First-principles data

Calculations on PtTi4Al5 [P4/m, no. 83] with DFT-LDA yield an average DOS within approximately ±0.2 eV of the Fermi level of 0.619 states/eV per atom.
Calculations on CdCu3S3Se [Pmm2, no. 25] with PET-OMAD-S (machine-learned potential) yield a cell volume per atom of 19.3 Å^3/atom.
With DFT (r2SCAN), we obtain for LiTaTe2 [P63/mmc, no. 194] a m_e* of 0.45 m₀.
Calculations on CsCuSe [P63/mmc] with PET-MAD-S 1.6 (machine-learned potential) yield a bulk modulus K of 34 GPa.
With DFT (PBEsol), we obtain for NbP6O12 [R-3] an average DOS within approximately ±0.4 eV of the Fermi level of 0.279 states/eV per atom.
Calculations on Hf2IrSi2 [C2/m, no. 12] with MACE-MPA-0 (machine-learned potential) yield a cell volume per atom of 16.5 Å^3/atom.
With MACE-MPA-0 (machine-learned potential), we obtain for Lu5SbBi4 [I4/m, no. 87] a frequency of the lowest Γ-point optical mode (negative values denote imaginary frequencies) of 35.27 cm^-1.
In the lab, TaSiAs (P4/nmm) shows a volume of 16.03 Å³/atom (diffraction). With DFT (PBEsol), we obtain for TaSiAs [P3112, no. 151] a cell volume per atom of 15.3 Å^3/atom.
Calculations on Au7In2Ga2 [C2/m, no. 12] ((001) in-plane biaxial strain of -1%) with DFT (PBEsol) yield an average DOS within approximately ±0.4 eV of the Fermi level of 0.295 states/eV per atom, a strain energy E_s of 1.228 meV per atom and a ⟨σ_∥⟩ (tension positive) of -0.932 GPa.
With DFT-LDA, we obtain for Y3Cu4Al2 [C2/m, no. 12] an average DOS within approximately ±0.2 eV of the Fermi level of 0.688 states/eV per atom.
Calculations on Mo2IrCu2Pt3 [Pmm2, no. 25] with PET-OMat-S (machine-learned potential) yield a frequency of the lowest Γ-point optical mode (negative values denote imaginary frequencies) of 47.32 cm^-1.
With optB88-vdW, we obtain for SrAg2Si2 [I4/mmm] (+2% biaxial strain in the (001) plane) an average DOS within approximately ±0.2 eV of the Fermi level of 0.322 states/eV per atom, a strain energy E_s of 5.094 meV per atom and a ⟨σ_∥⟩ (tension positive) of 1.959 GPa.
Calculations on CrSn2O6 [P42/mnm, no. 136] (-2.4% axial strain in the [110] direction) with DFT (PBEsol) yield a calculated band gap of 0.00 eV.
Calculations on HfNb2In [P4/mmm, no. 123] with DFT (r2SCAN) yield a cell volume per atom of 19.5 Å^3/atom.
With DFT (r2SCAN), we obtain for Al3BNP3 [Cm, no. 8] ((010) in-plane biaxial strain of +2%) a first-shell B bond distance (max.) of 1.641 Å and a strain component in the direction normal to (010) of -1.004 %.
With WC, we obtain for Mg5Y [P4/mmm, no. 123] an average DOS within approximately ±0.2 eV of the Fermi level of 0.555 states/eV per atom.
Calculations on Ta3W3Mo2 [Immm, no. 71] with EAM (force field) (remark: without LO-TO splitting) yield an ω_max(Γ) of 236 cm^-1.
Calculations on Pb4Sn3S6Se [Cm, no. 8] (under uniaxial strain of +2% in the [010] direction, other dimensions fixed) with hybrid DFT (HSE06) (remark: doubtful: a control may not isolate what it is meant to, or may not be quite as described) yield a calculated band gap of 0.50 eV.
Calculations on HfZr2Se6 [P-3m1, no. 164] with LAK (remark: doubtful: it includes the strain energy of another functional's geometry) yield a formation energy of -1.06 eV/atom.
Calculations on Ag3TlHfS4 [P-43m, no. 215] with DFT (r2SCAN) yield a m_e* of 0.54 m₀.
Calculations on Fe3Se3S [R-3m, no. 166] with DFT (r2SCAN) yield a formation energy of -0.25 eV/atom.
With r2SCAN-L, we obtain for Sc4SnAsTe2 [P2/m, no. 10] (remark: doubtful: it includes the strain energy of another functional's geometry) a formation energy of -1.18 eV/atom.
Calculations on CaNiSi2 [R-3m, no. 166] with DFT-LDA yield an average DOS within approximately ±0.2 eV of the Fermi level of 0.294 states/eV per atom, a mean carrier speed at the Fermi energy of 6.986 10⁵ m/s and a total energy with respect to the Cmcm structure of 27.75 meV per atom.
Calculations on Y6MoO12 [R-3, no. 148] with MACE-MPA-0+D3(BJ) (machine-learned potential) yield a cell volume per atom of 13.7 Å^3/atom.
Calculations on Zr2SOH2Br2 [Pm, no. 6] (shear strain of +1.2% between the [100] and [010] directions) with HSE06+D3 yield a calculated band gap of 3.32 eV.
With hybrid DFT (HSE06), we obtain for CaNi2Sb2 [I4/mmm, no. 139] (lattice parameters set to SrNi2Sb2 values) a calculated band gap of 0.00 eV.
With hybrid DFT (HSE06), we obtain for VCu3 [Fm-3m] a c44 of 117.3 GPa and a ν (Hill average) of 0.341.
With DFT (r2SCAN), we obtain for BaGa2HfO6 [P4/mmm, no. 123] a m_e* of 0.61 m₀.
Calculations on Pd5Mg [P-62m, no. 189] with DFT (PBEsol) yield an average DOS within approximately ±0.2 eV of the Fermi level of 1.238 states/eV per atom, a G_H of 53.59 GPa, an E_VRH of 145.2 GPa, a c11 of 243.1 GPa, a c12 of 137.4 GPa and a c13 of 119.2 GPa.
With DFT (r2SCAN), we obtain for NbOBr3 [Aem2] (remark: doubtful) a hole effective mass m_h* harmonically averaged over directions of 1.824 m₀.
As measured, In2O3 (cubic, Ia-3) at ambient pressure has a band gap of 2.8 eV. With hybrid DFT (HSE06), we obtain for In2O3 [C2/m, no. 12] (pressure: 2 GPa) a calculated minimum vertical band gap of 2.247 eV.
With PBE0-1/3, we obtain for Cd4SSe2Te [P-4m2, no. 115] (-0.5% axial strain in the [001] direction) a calculated band gap of 2.61 eV.